First-principles data

Compound	Space group	System	Method	Result	measured
In4Al3Sb7	R3m	-1.5% biaxial strain in the (0001) plane	DFT-HSE06	calculated lowest direct band-gap energy E_dir 0.915 eV; energy relative to the unstrained structure 4.998 meV atom⁻¹; ⟨σ∥⟩ (tension positive) -1.677 GPa	-
K4Pt2Te3Se	Cm	-0.8% biaxial strain in the (100) plane	AM05	harmonic average of the effective mass of holes over crystal directions 1.466 m₀	-
PdPtSi2	P4mm, No. 99	+0.5% uniaxial strain along [100]	DFT-PBEsol	average volume per atom 14.2 Å³ per atom	-
CuGaMnS3	P1, No. 1	spins parallel	mBEEF	maximum site-projected spin moment 4.357 μB	-
Al5NAs2Sb2	Cm	-	DFT-r2SCAN	lattice constant a 6.867 Å; unit-cell parameter b 4.096 Å; lattice parameter c 16.55 Å; density ρ 3.908 g/cm³; average nearest-neighbor distance ⟨dNN⟩ 2.312 Å; β angle of the conventional unit cell 98.13 deg	-
Cl6FeIn2Pb	R-3, No. 148	-	DFT-HSE06	maximum site-projected spin moment 3.620 μB	-
HgSe7TeZn7	P3m1, No. 156	+2% uniaxial strain along [0001], other dimensions held	PBE0	calculated lowest direct band-gap energy E_dir 1.609 eV	-
Lu2RuIr	Fm-3m	-	DFT-r2SCAN	bulk elastic modulus 150 GPa	-
C6H11Cl3O2	P2_1/c, No. 14	at 1 GPa	r2SCAN+D4	average volume per atom 9.4 Å³ per atom	C6H11Cl3O2 (P21/c) at ambient pressure: volume = 10.42 Å³/atom (223 K, diffraction)
Co4HfIn4Pt4Zr3	P-43m, No. 215	spins parallel	DFT (LDA)	calculated E_gap 0.00 eV	-
CoCu2Ni3	P-3m1, No. 164	-	DFT-HSE06	calculated E_gap 0.00 eV	-
Pd4Al3Ga3	P2/c	-	DFT-r2SCAN	E_f -0.68 eV atom⁻¹	-